Q: What does PBEsol give for a Mg dopant on an Al site (next to 1 As and 3 P) in Al2PAs (#160) (substitution level 1/14)?
A: The substitution energy is 0.94 eV.

Task: estimate the PBE result for GaInSb2(11-20) surface (#156) (9.1-Å-thick slab).
Answer: surface energy 0.30 J/m2

Task: estimate the PBEsol result for a neutral N vacancy in Ge3N4 (#220) (28-atom host supercell).
Answer: mean outward shift of the defect site's first shell of neighbours -0.102 Å and largest shift of a host atom 0.142 Å

Q: What does PBEsol give for a W dopant on a Ta site in Ta2O5 (#65) (x_W = 25%)?
A: The lattice constant a is 3.837 Å, the lattice constant b is 12.95 Å, the lattice constant c is 3.846 Å, the mean distance from the doped site to its 6 nearest neighbours is 1.963 Å and the change in volume per atom is -1.093 %.

Q: What does SevenNet-l3i5 (machine-learned potential) give for SnIrO4 (#65) (remark: without LO-TO splitting)?
A: The top optical phonon is 740 cm-1.

Q: What does PBEsol+D3(BJ) give for AlInO3 (#12)?
A: The calculated smallest direct gap is 2.333 eV.

Q: What does PBEsol+D3 give for Mg3P2(11-20) surface (#164) (10.3-Å-thick slab) (remark: doubtful: it includes the strain energy of another functional's geometry)?
A: The surface energy is 1.24 J/m2.

Q: What does PBEsol give for neutral Ti on the Al site (next to 8 Al, 2 Ti and 2 W) in Al6WTi (#12) (24-atom host supercell)?
A: The density of states within about 0.4 eV of the Fermi level is 0.346 states/eV per atom.

Task: estimate the MACE-MPA-0 (machine-learned potential) result for InGa2AlO6 (R3).
Answer: volume 10.4 Å³/atom

Q: What does HSE03 give for B2Al3P4As (#160)?
A: The calculated widest gap near the Fermi level is 0.984 eV and the calculated gap between filled and empty levels is 0.984 eV.

In the lab, Na2SeO4 (Fddd) shows a volume of 13.94 Å³/atom (diffraction).
Task: estimate the PBE result for Na2SeO4 (#70).
Answer: volume 14.8 Å³/atom

Task: estimate the PBE+D3(BJ) result for Ag2ClBr(11-20) surface (#166) (5.9-Å-thick slab).
Answer: ionization energy 5.43 eV

Task: estimate the r2SCAN result for FeLaSi(100) surface (#129) (8.1-Å-thick slab) (remark: doubtful).
Answer: surface energy 1.45 J/m2

Q: What does MACE-MPA-0 (machine-learned potential) give for Al5SbP3As (#1)?
A: The energy of formation is -0.49 eV/atom.

Q: What does optB88-vdW give for a sheet of InSe (R3m) (1 layer)?
A: The ionization energy is 6.13 eV.

Q: What does r²SCAN+rVV10 give for the (100) surface of Tl2CdSnTe4 (I-42m) (13.0 Å film)?
A: The ionization energy is 5.62 eV.